Calculations on HfSiC<sub>2</sub> (No. 186) with PET-MAD-S 1.6 (machine-learned potential) yield a ΔH<sub>f</sub> of -0.20 eV per atom.
With AM05, we obtain for GaSnCsF<sub>6</sub> (No. 1) (-3.6% uniaxial strain along [001]) a strain energy per atom of 1.861 meV atom⁻¹ and a longitudinal stress in uniaxial tension (+) or compression (−) of -0.501 GPa.
With r2SCAN, we obtain for ZrVRu2 (P4/mmm) a density of states within about 0.2 eV of the Fermi energy of 1.193 states/eV per atom and a mean Fermi velocity ⟨v<sub>F</sub>⟩ of 2.201 10⁵ m/s.
Calculations on SnIrCa (No. 129) (+3% biaxial strain in the (001) plane, other dimensions held) with r²SCAN+SOC yield a density of states within about 0.2 eV of the Fermi energy of 0.563 states/eV per atom, a strain energy per atom of 22.90 meV atom⁻¹ and a ⟨σ<sub>∥</sub>⟩ (tension positive) of 4.936 GPa.
With vdW-DF-C09, we obtain for V<sub>2</sub>Ba<sub>2</sub>O<sub>7</sub> (No. 12) a calculated VBM–CBM gap of 3.06 eV. When V2Ba2O7 (P-1) is measured, the band gap is 3.09 eV (powder, UV-visible absorption edge).
With PBEsol, we obtain for Ta<sub>2</sub>Ag<sub>4</sub>AsPO<sub>12</sub> (No. 1) a volume per atom of 14.0 Å3/atom.
Calculations on Mg<sub>3</sub>CaO<sub>4</sub> (No. 65) with PBEsol yield a volume per atom of 10.4 Å3/atom.
Calculations on AlCuRu<sub>4</sub>Mo<sub>2</sub> (No. 166) with vdW-DF-cx yield a density of states within about 0.2 eV of the Fermi energy of 0.288 states/eV per atom.
Calculations on KSbS (No. 11) with LDA yield a volume per atom of 32.5 Å3/atom.
With HSE06, we obtain for ordered YTe<sub>0.5</sub>S<sub>0.5</sub> (No. 194) a ΔH<sub>f</sub> of -1.93 eV per atom.
With r2SCAN, we obtain for MgLiAgTiSe4 (I-4) a calculated density of 4.109 g/cm³, an average nearest-neighbor distance ⟨d<sub>NN</sub>⟩ of 2.474 Å, a unit-cell parameter a of 5.978 Å, a unit-cell parameter c of 11.37 Å, a mean Ag–neighbor distance (4 nearest neighbors) of 2.671 Å and a mean Li–neighbor distance (4 nearest neighbors) of 2.560 Å.
With r2SCAN, we obtain for Al<sub>2</sub>Ru<sub>4</sub>NbTi (No. 123) a calculated density of 8.752 g/cm³, an average nearest-neighbor distance ⟨d<sub>NN</sub>⟩ of 2.639 Å, a unit-cell parameter a of 4.315 Å, a unit-cell parameter c of 6.105 Å and an average distance from the Nb site to its 8 nearest neighbors of 2.651 Å.